formula  symmetry  case  method  result  experiment
Ta3V  #71  -  r2SCAN  maximum local magnetic moment 1.32 μ_B; saturation magnetisation μ_0M_s 0.00 T; unsigned degree of spin polarisation at E_F 0.00 %; ferromagnetic stabilization energy relative to the lowest competing magnetic order -25 meV per magnetic atom  -
CrNb6O4  #123  -  PBEsol  density ρ 7.81 g/cm^3; energy relative to competing phases 119 meV per atom; density of states at the Fermi energy 0.71 per eV per atom  -
silver niobate  #227  -  r2SCAN  formation energy per atom -2.01 eV/atom  -
Li4O3  R-3m  -  r2SCAN  formation energy per atom -1.53 eV/atom  -
Be11Ni2  #217  -  r2SCAN  density ρ 3.31 g/cm^3; cohesive energy of the solid 4.16 eV/atom; density of states at the Fermi energy 0.097 per eV per atom  -
ε1-copper germanide  -  spin polarisation off  r2SCAN  formation energy per atom 0.01 eV/atom  -
Cu3AsS4  I-42m  -  HSEsol  volume per atom 17.7 Å³/atom  Cu3AsS4 (Pmn21): volume 18.27 Å³/atom (diffraction)
F2MgMn2Na2P2  #164  -  r2SCAN  maximum local magnetic moment 3.86 μ_B; saturation magnetisation μ_0M_s 0.00 T; ferromagnetic stabilization energy relative to the lowest competing magnetic order -241 meV per magnetic atom  -